Computed values

DFT (r2SCAN) predicts that the (110) surface of Mo2C (Pnnm) has a surface energy of 2.88 J/m2.
PBEsol ΔSCF, scaled to measurement gives Ba₂CaSi₂O₅Br₄ (No. 90) (remark: in a strongly distorted host) an estimated energy of Ce³⁺'s lowest 4f-5d absorption of 3.64 eV.
the study of a defect (r2SCAN, against HSE06's band edges) predicts that an interstitial H atom in K₂PdSb₂ (No. 63) has a defect's formation energy in mid-gap, under the growth that favours it of 1.01 eV.
DFT (r2SCAN) gives TiMoGa₆ (No. 65) a net moment of 0.00 μB/atom.
DFT (r2SCAN) gives the (112) surface of MgCrB4 (Immm) (slab: large) an adsorption energy of H by r2SCAN of -0.97 eV, an adsorption energy of N by r2SCAN of -0.83 eV and an adsorption energy of H less that of N by r2SCAN of -0.15 eV.
r2SCAN+rVV10 gives LiIn₂S₃Cl (No. 212) a density of 3.94 g/cm³, an energy above competing phases of 31 meV/atom and a cohesive energy of 3.61 eV/atom.
r2SCAN+rVV10 predicts that RbScTe₂ (No. 194) has a density of 4.77 g/cm³, an energy above competing phases of -56 meV/atom and a cohesive energy of 3.99 eV/atom.
HSE06+D3 gives Cs2ZnGeSe4 (I-42m) a volume of 29.2 Å³/atom.
DFT (r2SCAN) predicts that Ga9Al7O24 (P1) has a density of 5.14 g/cm³, an energy above competing phases of 29 meV/atom and a cohesive energy of 5.56 eV/atom.
G0W0@r2SCAN gives rock-salt TiC (No. 225) (start: r²SCAN) a quasiparticle weight Z at the Fermi level by G0W0 from r2SCAN of 0.72, a narrowing of the bands at the Fermi level by G0W0 from r2SCAN of -6 % and an occupied bandwidth by G0W0 from r2SCAN of 6.04 eV.
DFT (r2SCAN) predicts that Zr36Ni11N12Po (Pm) has a volume of 16.4 Å³/atom.
DFT (r2SCAN) predicts that HfZr₃N (No. 31) has a net moment of 0.00 μB/atom.
DFT (r2SCAN) gives a neutral Ir vacancy in TaIrSn (No. 131) (μ_Ir at the Ir-rich limit) a defect formation energy of 4.94 eV.
hybrid DFT (HSE06) predicts that K₆TeS₂ (No. 71) has a computed least direct gap of 2.92 eV, a computed band gap with spin-orbit coupling of 2.78 eV, a density of 2.08 g/cm³ and an energy above competing phases of 17 meV/atom.
DFT (r2SCAN) predicts that Zr₂₄RuW₇N₄₈ (No. 8) has a density of 7.10 g/cm³ and a cohesive energy of 6.68 eV/atom.
DFT-PBEsol gives Dy2Ru2GaSi3 (P21/m) a volume of 17.5 Å³/atom.